DFT results

| Crystal | Symmetry | System | Functional | Result | measured |
|---|---|---|---|---|---|
| hexagonal GST147 | P-3m1, #164 | selenium-on-antimony substitution (site 1 of 2), 1 out of 16 | r2SCAN+rVV10 | a 4.248 Å; cell length c 24.31 Å; avg. dopant–NN distance (6 neighbors) 3.398 Å; volumetric strain based on volume per atom -0.294 % | - |
| 1T-PtS2 | P-3m1 | Fe substituting for Pt, 11.1% Fe | r2SCAN+rVV10 | a 3.541 Å; cell length c 5.016 Å; avg. dopant–NN distance (6 neighbors) 2.305 Å; volumetric strain based on volume per atom -2.795 % | - |
| Sr2Zr3O8 | C2/m, #12 | - | HSE06 hybrid DFT | a 11.85 Å; lattice parameter b 6.561 Å; cell length c 5.481 Å; ρ_calc 4.809 g/cm³; average nearest-neighbour interatomic distance 2.133 Å; β angle of the conventional unit cell 110.8 ° | - |
| InGaS3 | Cmc2_1, #36 | - | r2SCAN+D3(BJ) | a 3.763 Å; lattice parameter b 19.20 Å; cell length c 6.153 Å; ρ_calc 4.194 g/cm³; average nearest-neighbour interatomic distance 2.327 Å; nearest-neighbor distance averaged over S atoms 2.288 Å | a = 3.811, b = 19.06, c = 6.194 Å (on the paper's own axes) |
| K2CrOF5 | Cmcm | S substituting for F (site 2 of 3), 5% S | r2SCAN meta-GGA | a 9.010 Å; lattice parameter b 7.878 Å; cell length c 8.023 Å; average distance from the impurity site to its closest neighbour 1.549 Å; volumetric strain based on volume per atom 5.245 % | - |
| HfPtGa | P-62c, #190 | tin-on-gallium substitution, 1 out of 12 | r2SCAN meta-GGA | a 7.139 Å; cell length c 7.093 Å; avg. dopant–NN distance (4 neighbors) 2.702 Å; volumetric strain based on volume per atom 1.034 % | - |
| SnSi5C6 | C222, #21 | boron-on-carbon substitution (next to 4 Si), 1 out of 12 | r2SCAN meta-GGA | a 4.477 Å; lattice parameter b 13.57 Å; cell length c 4.489 Å; avg. dopant–NN distance (4 neighbors) 1.973 Å; volumetric strain based on volume per atom 1.999 % | - |
| Hf2ZrC2 | R-3m, #166 | niobium-on-zirconium substitution, 1 out of 7 | r2SCAN meta-GGA | a 3.299 Å; cell length c 23.94 Å; avg. dopant–NN distance (6 neighbors) 2.331 Å; volumetric strain based on volume per atom -1.009 % | - |